Simulation summary

Crystal	Symmetry	Case	experiment	Functional	Remark	Result
SrCd2As2 (strontium cadmium arsenide)	P-3m1, trigonal	on the lattice of SrCd2P2	-	PBE	without LO-TO splitting	highest phonon wavenumber at q = 0 (without LO–TO splitting) 181 cm-1
Ta2O5 (tantalum oxide)	Pmmn, orthorhombic	+2.25% uniaxial strain along [010]	-	PBEsol	-	maximum first-shell bond length around tantalum 2.245 Å; mean ε_trans -0.647 %
GeBiSbTe4	R3m	+1% biaxial strain in the (0001) plane	-	MACE-MPA-0 (machine-learned potential)	-	mean atomic volume 31.6 Å^3/atom
NbWTe4 (niobium tungsten telluride)	P-6m2, hexagonal	-	-	rev-vdW-DF2	-	ΔE_f -0.23 eV atom⁻¹
Cl4Cs6O	R-3c, rhombohedral	-0.8% uniaxial strain along [11-20]	unstrained Cl4Cs6O (R-3c): volume 38.18 Å³/atom (diffraction)	PBEsol	-	mean atomic volume 37.2 Å^3/atom
S4Se4TaW3	P3m1, trigonal	-1.5% uniaxial strain along [1-100], other dimensions held	-	PBE+D3(BJ)	-	mean density of states in a window of roughly ±0.4 eV centred on E_F 0.197 states/eV per atom; strain energy per atom 2.941 meV/atom; longitudinal stress in uniaxial tension (+) or compression (−) -3.354 GPa
trigonal Te	P3121	+0.75% shear strain between [1-100] and [11-20]	unstrained Te (P3221): highest zone-centre phonon 141 cm⁻¹ (Raman at room temperature)	LDA	without LO-TO splitting	highest phonon wavenumber at q = 0 (without LO–TO splitting) 125 cm-1
SSeTi	-	2D sheet, on the lattice of MoSSe	-	PBE	-	computed bandgap 0.00 eV